Simulation summary

Formula	Space group	System	Functional	Remark	Result	experimental value
La$_4$BiSbO$_4$	Cmmm, No. 65	-	MS-PBEl	-	calculated band gap 0.00 eV	-
GaAl$_2$N$_3$	I$\bar{4}$m2, No. 119	-3% (001) biaxial strain	PET-OMat-S+D3(BJ) (machine-learned potential)	-	mean lattice thermal conductivity at 300 K 140.1 W/(m K); lattice thermal conductivity across the c axis at 300 K 163.4 W/(m K); mean lattice thermal conductivity at 300 K with a single isotope of each element 148.2 W/(m K)	-
Na$_4$Se$_3$S	P3m1, No. 156	-	PBE0	-	lowest optical phonon at the zone centre (negative if imaginary) 44.52 cm⁻¹	-
GaIn$_4$P$_2$As$_3$	Imm2, No. 44	+1% (001) biaxial strain	HISS	-	volume 25.9 Å³/atom	-
CoCuTi$_2$	Imm2, No. 44	-	HSE12s	doubtful: it relaxed to a cell whose proportions differ from the given one's by over 8%	density of states within about 0.2 eV of the Fermi level 0.316 states/eV per atom; mean Fermi velocity 2.142 10⁵ m/s	-
BeHg$_2$Te$_3$	Cmc2$_1$, No. 36	-	GGA-PBEsol	-	formation energy -0.20 eV/atom	-
RbRhO2	R-3m	-	ωB97X	-	calculated band gap 8.49 eV	-
Ti$_3$Cu$_4$	I4/mmm, No. 139	-1% (001) biaxial strain	r2SCAN meta-GGA	-	density of states within about 0.2 eV of the Fermi level 0.404 states/eV per atom; spin polarisation near the Fermi level -3.87 %; largest spin moment on one atom 0.403 μB; energy relative to the unstrained cell 1.861 meV/atom; mean in-plane stress, positive in tension -2.101 GPa	unstrained Ti3Cu4 (I4/mmm): ordered moment = 0.17 μB (single crystal, for Ti, 5 K, single-crystal neutron diffraction)
Y$_2$RuNi	P4/mmm, No. 123	-	MS-B86bl	-	volume 19.5 Å³/atom	-
MgZnGa6	P4/mmm	-	r2SCAN meta-GGA	-	density of states within about 0.2 eV of the Fermi level 0.322 states/eV per atom	-
PbSc$_2$RuO$_6$	R3, No. 146	+2% equibiaxial strain in (0001), other strain components zero	r2SCAN meta-GGA	-	mean distance to the nearest neighbour 2.079 Å; shortest distance from Pb to its first shell of neighbours 2.397 Å; longest distance from Pb to its first shell of neighbours 2.397 Å	-
CsRb3AuICl2	Pm	-	MACE-MPA-0+D3(BJ) (machine-learned potential)	without LO-TO splitting	highest zone-center phonon frequency 131 cm-1	-
Rb$_4$RuO$_4$	C2/m, No. 12	[100], [010] shear strain component = +3.38%	vdW-DF-cx	-	largest spin moment on one atom 1.234 μB	-
Mg$_4$LaY	F$\bar{4}$3m, No. 216	-	vdW-DF-C09	-	density of states within about 0.2 eV of the Fermi level 1.046 states/eV per atom	-
Hf$_2$Ti$_2$CN$_3$	P4mm, No. 99	-	HSE06 hybrid DFT	-	formation energy -1.62 eV/atom	-
PtAg$_2$Cu$_3$	P$\bar{6}$m2, No. 187	-	EAM (force field)	-	volume 14.2 Å³/atom	-
In4PAsSb2	R3m	at 0.5 GPa	r2SCAN meta-GGA	-	lowest optical phonon at the zone centre (negative if imaginary) 29.48 cm⁻¹	-
Li4SO3H4	Pm	-	GGA-PBEsol	-	mean electron effective mass 0.51 m_e	-
W2VSi2Ge	Cmmm	-	r2SCAN meta-GGA	-	density of states within about 0.2 eV of the Fermi level 0.641 states/eV per atom; Drude plasma energy (mean over directions) 6.519 eV; resistivity times mean free path, ρλ (mean over directions) 7.515 10⁻¹⁶ Ω m²	-
Al$_2$BP$_2$As	P3m1, No. 156	-1.5% (10$\bar{1}$0) biaxial strain	PET-MAD-S 1.6+D3(BJ) (machine-learned potential)	-	volume 17.7 Å³/atom	-
Sc$_2$GeSe	R$\bar{3}$m, No. 166	-	HSE06 hybrid DFT	without LO-TO splitting	highest zone-center phonon frequency 264 cm-1	-
HfPdTe$_4$	P$\bar{3}$m1, No. 164	-	OFR2	-	density of states within about 0.2 eV of the Fermi level 0.283 states/eV per atom	-
ilmenite-type ZnSnO3	R-3	+1.2% uniaxial strain along [0001]	HISS	-	calculated smallest direct gap 4.710 eV; energy relative to the unstrained cell 1.011 meV/atom; uniaxial stress, positive in tension 2.396 GPa	unstrained ZnSnO3 (R-3): band gap = 3.7 eV (powder, optical absorption)
GaAsS4	I-4	on the lattice of AlAsS4	GGA-PBEsol	-	calculated smallest direct gap 1.950 eV	-